Calculated properties

r²SCAN run on trigonal Hg2MgO3 [P3m1, no. 156] finished: formation energy = -1.1 eV/atom
PBEsol run on Ga2Al2P3Sb [R3m] finished: elastic stiffness constant C44 = 35.15 GPa, ν_VRH = 0.268, HV (empirical estimate) = 5.973 GPa, polycrystalline P-wave velocity = 5.728 km/s, aggregate shear-wave velocity VS = 3.224 km/s, Debye temperature (elastic) = 379.6 K
HSE06 run on Zr2WC2 [R3m] finished: calculated electronic band gap = 0.0 eV
PET-OMat-S+D3(BJ) (machine-learned potential) run on triclinic Hg2I2Sb [P-1, no. 2] finished: formation energy = -0.4 eV/atom
r²SCAN run on rhombohedral C2TaV2 [R-3m, no. 166] finished: (ρλ)_c = 9.867 10⁻¹⁶ Ω m²
HSE06 run on tetragonal Co2FeNNi [P4/mmm, no. 123], on the lattice of FeCo2PdN finished: DOS within ~0.2 eV of EF = 0.148 states/eV per atom, DOS spin polarization near EF = -47.02 %, maximum site-projected spin moment = 3.281 μB
r²SCAN run on trigonal CMoRuV [P-3m1, no. 164] finished: ab-plane electron-phonon resistivity at 300 K = 38.32 μΩ cm, ρph(300 K) along c = 51.05 μΩ cm, electron-phonon interaction constant lambda = 0.690, electronic mean free path ℓ at 300 K = 2.587 nm
PBEsol run on tetragonal ordered Mg0.5Hg0.25Zn0.25Se [I-42m, no. 121] finished: bulk elastic modulus = 52 GPa
N12-SX run on MoCu3 [P4/mmm], on the lattice of TaCu3 finished: DOS within ~0.2 eV of EF = 0.458 states/eV per atom, average vF = 6.015 10⁵ m/s
SevenNet-l3i5 (machine-learned potential) run on tetragonal CuFe2Pd3 [P4/mmm, no. 123] finished: Hill-averaged shear modulus GH = 66.87 GPa, E_VRH = 184.0 GPa, elastic stiffness constant C11 = 375.6 GPa, elastic stiffness constant C12 = 150.6 GPa, elastic stiffness constant C13 = 208.5 GPa, elastic stiffness constant C33 = 333.1 GPa
LDA run on tetragonal CdLi2SiTe4 [I-42m, no. 121] finished: Debye temperature (elastic) = 163.2 K
HSE06 run on BeAg2SnTe4 [I-42m] finished: average volume per atom = 30 Å³ per atom
HSE06 run on trigonal ordered Mg1.5Hg0.5MnSe3 [P3m1, no. 156] (remark: not the ground state) finished: average volume per atom = 27 Å³ per atom
optB86b-vdW+U run on SrCaCu2As2 [P-3m1] finished: DOS within ~0.2 eV of EF = 0.119 states/eV per atom
r²SCAN run on orthorhombic GaN6Sc2Y3 [Cmmm, no. 65] (remark: doubtful) finished: electron effective mass m* = 0.25 m₀
rVV10 run on rhombohedral Ge2Te3 [R-3m, no. 166] finished: lowest optical-branch frequency at the BZ center (negative for an imaginary mode) = 48.76 cm-1
mBEEF run on NiAs-type AlP [P63/mmc], at 2 GPa finished: DOS within ~0.2 eV of EF = 0.104 states/eV per atom
PBEsol+D3(BJ) run on fluorite CeO2, +0.5% biaxial strain in the (111) plane finished: average volume per atom = 13 Å³ per atom [observed: unstrained CeO2 (Fm-3m): volume = 13.19 Å³/atom (295 K, diffraction)]
r2SCAN+SOC run on orthorhombic BaCa2S3 [Immm, no. 71] finished: average volume per atom = 27 Å³ per atom
HSE06 run on tetragonal ordered Sc0.6Ga0.2Al0.2N [I4mm, no. 107] finished: lowest optical-branch frequency at the BZ center (negative for an imaginary mode) = 74.71 cm-1
r²SCAN run on cubic AlCdLaY [F-43m, no. 216] finished: density ρ = 5.630 g/cc, ⟨dNN⟩ = 3.276 Å, a-axis lattice constant = 7.567 Å, ⟨dNN⟩ (Cd site, 8-fold coordination) = 3.276 Å
PBEsol run on monoclinic ordered AuGaTe1.5Se0.5 [C2, no. 5], -3.6% biaxial strain in the (001) plane, other dimensions held finished: strain energy per atom = 31.25 meV per atom, average in-plane stress (tensile positive) = -5.364 GPa
HSE06 run on cubic AsBaO3 [Fm-3m, no. 225] (remark: doubtful: two programs disagree under PBEsol) finished: lowest optical-branch frequency at the BZ center (negative for an imaginary mode) = -243.4 cm-1
HSE06 run on wolframite-type MgMoO4 [P2/c], -2.4% biaxial strain in the (001) plane finished: calculated electronic band gap = 3.9 eV [observed: unstrained MgMoO4 (C2/m): band gap = 4.97 eV (single crystal, optical absorption edge)]
PBEsol+SOC run on hexagonal LaPdSn [P63/mmc, no. 194] finished: DOS within ~0.2 eV of EF = 0.623 states/eV per atom
SCAN run on tetragonal Co3Hf5 [P4/mmm, no. 123] finished: calculated electronic band gap = 0.0 eV
rVV10 run on rhombohedral Sc2SeTe2 [R-3m, no. 166], +0.75% shear strain between [1-100] and [11-20] (remark: without LO-TO splitting) finished: highest optical phonon frequency at Γ = 252 cm-1
N12-SX run on cubic InNi2 [Fd-3m, no. 227] finished: DOS within ~0.2 eV of EF = 0.675 states/eV per atom
optB88-vdW run on trigonal HfSSe [P3m1, no. 156], -1% biaxial strain in the (0001) plane finished: calculated lowest direct band-gap energy E_dir = 0.947 eV
optB86b-vdW run on triclinic AlCa2Sn3 [P1, no. 1] finished: DOS within ~0.4 eV of EF = 0.477 states/eV per atom
HSE06 run on monoclinic HgPb2Se4Sn [P2/m, no. 10] finished: DOS within ~0.2 eV of EF = 0.057 states/eV per atom
PBEsol run on monoclinic In2O3 [C2/m, no. 12] finished: average volume per atom = 12 Å³ per atom [observed: In2O3 (R-3c): volume = 12.61 Å³/atom (diffraction)]